Computed values

DFT (LDA) gives a N-for-O substitution (site 3 of 3) in HfSn3O8 (C222, no. 21) (doped with 4.17% nitrogen) a total spin magnetic moment of the cell of 1 Bohr magnetons and a maximum local spin moment of 0.566 Bohr magnetons.
vdW-DF-cx+U predicts that monoclinic potassium chromium trifluoride has a calculated band gap of 2.12 eV.
PBE+U predicts that the (0 0 1) face of TiGe2O6 (C2, no. 5) (17.6 Å thick layer) has a conduction band minimum below the vacuum level of 4.15 eV.
PET-OMat-S (machine-learned potential) predicts that the (11-20) face of In2CTe (R3m, no. 160) (8.0 Å thick layer) has a surface formation energy of 0.37 J m-2.
DFT-PBEsol predicts that a Cd-for-Al substitution (site 2 of 3) in NbTaAl6 (Cmmm, no. 65) (1-in-24 replacement) has a unit-cell edge length a of 5.420 Å, a b lattice parameter of 8.600 Å, a c lattice constant of 5.419 Å, an average distance from the dopant site to its 12 nearest neighbors of 2.846 Å and a relative change in mean atomic volume of 1.036 %.
DFT-PBE predicts that the (11-20) face of CuPt-ordered InGaSb2 (R3m, no. 160) (9.1 Å thick layer) has a conduction band minimum below the vacuum level of 3.96 eV.
PET-OMat-S (machine-learned potential) predicts that Na6ZnGa2 (C2/m, no. 12) (remark: doubtful) has a formation energy of -0.01 eV per atom.
MACE-MPA-0+D3(BJ) (machine-learned potential) predicts that an atomically thin sheet of WS2 (tungsten disulfide) (P63/mmc, no. 194) (layer count 1) has an energy of cleavage of 0.54 J m-2.
DFT-PBEsol predicts that the (001) surface of LuN (Fm-3m) (9.4 Å film) has a work function of 3.13 eV.
In the lab, undoped NaLaW2O8 (I41/a) shows an optical gap of 4.07 eV (powder, UV absorption spectroscopy). HSE06@PBE gives a neutral O monovacancy (site 1 of 2) in NaLaW2O8 (sodium lanthanum tungstate) (C2, no. 5) (24-atom supercell) a calculated widest band gap in the vicinity of the Fermi level of 3.213 eV and a calculated highest occupied to lowest unoccupied eigenvalue gap of 2.502 eV.
DFT-PBEsol predicts that the (10-10) face of InGaS3 (R32, no. 155) (5.5 Å thick layer) has a mean NN distance of 2.297 Å, a separation of the film's two opposite outermost atomic planes of 6.542 Å and a minimum interatomic distance of 2.144 Å.
DFT (LDA) predicts that a neutral Sb monovacancy (site 5 of 6) in InGa3Al2Sb6 (P3m1, no. 156) (vs. pure elements, 36 atoms/cell) (remark: doubtful: it includes the strain energy of another functional's geometry) has a formation energy of 3.62 eV.
In the lab, MgO (rocksalt, Fm-3m) shows an electron affinity of 0.85 eV (300 K). PBE+D4 gives the (11-20) face of h-magnesium oxide (5.2 Å thick layer) a conduction band minimum below the vacuum level of 2.28 eV.
SevenNet-l3i5 (machine-learned potential) predicts that neutral C at an interstitial site in ZrTiH4 (C2/m, no. 12) (vs. pure elements, 24 atoms/cell) (remark: doubtful) has a formation energy of 1.36 eV.
DFT (LDA) gives a sheet of CrSiTe3 (R-3) (1 layer) an ionisation energy of 5.21 eV.
PBE+D4 gives the (111) surface of fluorite-type SrCl2 (Fm-3m) (16.0 Å film) a conduction band minimum below the vacuum level of 1.98 eV.
As measured, Co2FeSi (Fm-3m) has an ordered moment of 2.6 μB (L2_1 full Heusler, for Fe, 300 K, XMCD at L2). DFT-PBE gives Heusler Co2FeSi a maximum local spin moment of 2.822 Bohr magnetons.
DFT (LDA) predicts that an atomically thin sheet of LaYGeI2 (R3m, no. 160) (2-layer stack) (remark: doubtful) has a work function of 4.97 eV.
DFT-PBEsol gives an atomically thin sheet of Nb2Te3S a work function of 5.13 eV.
PET-OMAD-S (machine-learned potential) gives LaIrGe3 (I4mm, no. 107) a V/N of 19.5 Å^3/atom.
PBE+D3 predicts that the (0 1 0) face of In3GaP4 (Cm, no. 8) (10.2 Å thick layer) has an ionisation energy of 5.27 eV.
SevenNet-0 (machine-learned potential) gives Ni3SnPbS2 (R-3m, no. 166) an isotropic shear modulus μ (Hill approximation) of 20.80 GPa, a Young's modulus E in the Hill approximation of 55.44 GPa, a c11 of 91.93 GPa, a c12 of 48.22 GPa, a c13 of 43.33 GPa and a c33 of 59.71 GPa.
MACE-MPA-0+D3(BJ) (machine-learned potential) gives an atomically thin sheet of Sn2S3Se (Pmc21, no. 26) (layer count 1) an energy of cleavage of 0.37 J m-2.
DFT-PBEsol predicts that the (1 0 0) face of TaNb3O8 (Cmmm, no. 65) (3.5 Å thick layer) has a density of states N(E) averaged over approximately E_F ± 0.2 eV of 0.657 states/eV per atom.